Computed values

| crystal | space group | system | functional | calculated electronic band gap [eV] | experimental value |
|---|---|---|---|---|---|
| GaTaO₄ (001) surface | C2/m | thickness t = 6.4 Å | HSE06 | 5.5 | bulk GaTaO4 (P2/c): band gap = 4.61 eV (powder, diffuse reflectance) |
| Rh₂CoSe₆ (110) surface | C2/m | thickness t = 3.6 Å | HSE06 | 0.0 | - |
| Zn₅S₄Se | I-4m2 | - | GGA-PBEsol | 1.8 | - |
| Ge3Si2 | I41/amd | (001) surface, 13.9 Å film, hydrogen-capped | HSE06 | 1.6 | Si0.4Ge0.6 (alloy, amorphous): optical gap = 1.41 eV (film, hydrogenated alloy) |
| BiSbSeTe2 | Cm | sheet, 2 layers | HISS | 1.0 | - |
| MoWRu₅Cu | Amm2 | - | WC | 0.0 | - |
| V₂MoO₆ (001) surface | P4₂/mnm | thickness t = 8.2 Å | PBEsol+DMFT | 0.0 | - |
| InGa₃Se₄ | Cm | - | rVV10 | 0.2 | - |